* Lu3NiAl3Ge2 (space group P-62m): r2SCAN-L (remark: doubtful: it includes the strain energy of another functional's geometry) E_f -0.73 eV per atom
* KLiHgAs (space group R3m): DFT (LDA) atomic volume 24.8 Å3/atom
* Zn3Bi2S2Cl8 (space group C2/m): SevenNet-l3i5+D3(BJ) (machine-learned potential) atomic volume 23.9 Å3/atom
* C8H16N2O8S2 (space group P-1), [001] axis strained uniaxially by -1.5%: r2SCAN+D3(BJ) (remark: doubtful: two programs disagree under rVV10) orientationally averaged effective hole mass (harmonic average) 7.660 m₀
* HfRuI6 (space group P-31m): rev-vdW-DF2 (remark: doubtful) orientationally averaged effective hole mass (harmonic average) 6.604 m₀
* VMnAl2 (space group P4/mmm), biaxially strained by -1.5% in the (001) plane: HISS calculated VBM–CBM gap 0.00 eV
* C28H16N2 (space group C2/c): HSE06+D3 unit cell dimension a 10.92 Å, b lattice parameter 23.91 Å, mass per unit volume 1.325 g cm⁻³, mean NN distance 1.161 Å, β (conventional cell) 97.46 °, distance from carbon to the closest atom in its first coordination shell 1.080 Å; vs expt.: a = 11.053, b = 23.965, c = 7.263 Å (190 K, on the paper's own axes)
* TiRuRhB (space group F-43m): PET-OMat-S (machine-learned potential) longitudinal sound velocity vl (polycrystalline) 6.242 km s⁻¹, speed of sound (shear waves, polycrystal) 2.893 km s⁻¹, Debye characteristic temperature from elastic data 420.6 K
* cesium silver bismuth chloride (space group P4/mmm), P4/mmm configuration, 33% heteroatomic pairs: DFT-PBEsol mass per unit volume 4.225 g cm⁻³, mean NN distance 2.829 Å
* Al2STe2 (space group Imm2): TPSS orientationally averaged effective hole mass (harmonic average) 0.604 m₀
* Sn5S2SeTe2 (space group I4mm): mTASK (remark: doubtful) absorption edge at α = 10 μm⁻¹ 0.825 eV
* TaPd2Ni (space group I4/mmm): PET-OMat-S (machine-learned potential) atomic volume 14.5 Å3/atom